Crystal	Symmetry	Case	Method	V/N [Å3/atom]	lab value
CsCl-type FeCo	-	under an applied pressure of 10 GPa	r2SCAN	10.9	FeCo (Pm-3m) at ambient pressure: volume = 11.66 Å³/atom (diffraction)
ordered Ge₀.₂₅Si₀.₇₅O₂	C2, monoclinic	uniaxial [100] strain of -0.8%	rigid-ion Morse (force field)	14.3	-
Al₅Y₂BN₈	P3m1, trigonal	under an applied pressure of 9 GPa	PBE	11.3	-
Zn3P2O8	C2/c	-1.2% uniaxial strain along [001]	MACE-MPA-0 (machine-learned potential)	13.7	unstrained Zn3P2O8 (C2/c): volume = 12.80 Å³/atom (diffraction)